Calculations on tetragonal GeSi₅ (I4̄m2) (ε_biax = -1.5% in the (110) plane) with Tersoff (force field) (remark: without LO-TO splitting) yield a highest zone-center phonon of 539 cm⁻¹. Calculations on rhombohedral PdAuAl₄ (R3̄m) (at 5 GPa) with PBE yield a volume of 17.3 Å³ per atom. With mBJ, we obtain for orthorhombic Hf₂ZrMoO₈ (Amm2) a hole mass (harmonic mean over directions) of 2.190 m_e and a largest spin moment on one atom of 1.782 μB. Calculations on delta′-niobium nitride (P6₃/mmc) (ε_biax = -2% in the (112̄0) plane) with PET-OMAD-S (machine-learned potential) yield an energy relative to the unstrained cell of 14.60 meV/atom and a mean in-plane stress, positive in tension of -11.37 GPa. Calculations on Ga5PAs4 (R3m) with r²SCAN yield a volume of 22.2 Å³ per atom. Calculations on a sheet of Sb₂Se₃ (antimony selenide) (uniaxial strain of +1% parallel to the shortest primitive vector) with PBEsol yield an ionization energy of 5.21 eV. Calculations on trigonal CuGaO₂ (copper gallium oxide) (P3m1) with PBE yield a volume of 12.5 Å³ per atom. Measurements on CuGaO2 (R-3m) find a volume of 11.32 Å³/atom (diffraction). Calculations on SnSi7 (P3m1) (+1.2% uniaxial strain along [0001]) with PBEsol yield a volume of 21.7 Å³ per atom. Calculations on trigonal ZnSiN₂ (zinc silicon nitride) (P3m1) with CHGNet 0.3.0 (machine-learned potential) yield a bulk modulus of 152 GPa. With PBE, we obtain for Cd2SSe (P3m1) (+1.5% uniaxial strain along [0001], other dimensions held) a mean distance to the nearest neighbour of 2.615 Å, a shortest distance from Se to its first shell of neighbours of 2.669 Å and a longest distance from Se to its first shell of neighbours of 2.710 Å. Calculations on orthorhombic Si₈CGe₇ (Amm2) (uniaxial strain ∥ [100]: -2%) with GFN1-xTB (tight binding) yield a volume of 21.0 Å³ per atom. Calculations on NaBa2LaTi4O12 (P4/mmm) with PBE yield a formation energy of -3.05 eV per atom.